Calculated properties

Compound	Space group	Functional	Computed direct band gap [eV]	experimental value
ordered Rb0.5K0.5CuH2	Imm2, No. 44	HSE06	2.58	-
scandium iron phosphide (ScFe2P)	Fm-3m, No. 225	HSE06	1.68	-
Al2 O5 Sr3 Te1	P2_13, No. 198	HSE06	3.37	-
alpha-tin monosulfide	-	HSE06	1.48	smallest direct gap = 1.28 eV (orthorhombic puckered-layer (Pmcn), 300 K, polarized reflection/transmission)
As1 Ba4 N1 Te1	I4mm, No. 107	HSE06	1.02	-
cesium lithium vanadium oxide (Cs2LiVO4)	Cmc2_1, No. 36	HSE06	5.71	-
barium cadmium arsenide (Ba2CdAs2)	Ibam, No. 72	HSE06	1.42	-
cesium silver iodide (Cs2AgI5)	Pm, No. 6	HSE06	1.89	-